Crystal  Symmetry  System  Method  Computed smallest direct gap [eV]  measured
KCl  -  (110) facet, 13.3 Å thick layer  WC  4.490  bulk KCl (Fm-3m): band gap = 8.69 eV
ordered Hf₀.₅Zr₀.₅Se₂  No. 12  2D sheet, 2 monolayers  rev-vdW-DF2  0.327  -
LiMgP  No. 189  (101̄0) facet, 17.0 Å thick layer  RPBE  0.920  -
SnZrS₄  No. 10  2D sheet, 2 monolayers  r2SCAN+D3(BJ)  1.259  -
ZnSn₃O₄  No. 25  -  PBE+D3(BJ)  1.689  -
Ba₂PCl  No. 166  (112̄0) facet, 9.2 Å thick layer  GGA-PBE  1.216  -
InSr₂SbN₄  No. 12  -  WC  0.550  -
GaAlO3  Cc  (010) surface, 8.4 Å film  HSE06@PBE  4.962  GaAlO3 (alloy, R-3c): band gap = 6.45 eV (film, XPS energy-loss onset)
Sn₂ZrSe₆  No. 12  2D sheet, 1 layer thick  HSE03  1.326  -
ZrSSe  Cm  -  rVV10  0.707  -
ordered W₀.₂₅Mo₀.₇₅S₂  No. 8  -  PBE+D3(BJ)  1.416  -
tetragonal TiSrO₃  No. 140  (100) facet, 5.6 Å thick layer  HSE  4.676  bulk TiSrO3 (perovskite, I4/mcm): band gap = 3.26 eV (single crystal, 3 K, optical absorption)